DFT results

1. W$_2$HfS$_5$Te (P3m1): rVV10 calculated band gap 0.0 eV
2. RuZn7 (Fm-3m), +1% uniaxial strain along [001]: DFT-PBEsol (remark: doubtful) strain energy 0.497 meV/atom
3. C5H6N2O4 (P-1), at 6 GPa: N12-SX calculated E$_g$^dir 4.369 eV
4. InGa$_2$ (I4/mmm): AM05 (remark: doubtful: the k-mesh, or the interpolation on it, may be too coarse) near-Fermi-level density of states (DOS, window half-width ≈ 0.2 eV) 0.378 states/eV per atom, average Fermi velocity 11.65 10⁵ m/s
5. La$_4$PTe$_2$Se (P2/m): DFT (LDA) calculated band gap 0.0 eV
6. RbLi2BiCl6 (R-3): WC (remark: doubtful: it includes the strain energy of another functional's geometry) ΔE$_f$ -1.6 eV atom⁻¹
7. AgAlS2 (R-3m): DFT-PBEsol calculated band gap 1.6 eV [experimental value: AgAlS2 (I-42d): band gap 3.13 eV (single crystal, room-temperature gap)]
8. Mg2CdGeS4 (Cm), +1% biaxial strain in the (001) plane: vdW-DF-C09 cell volume per atom 19 Å^3/atom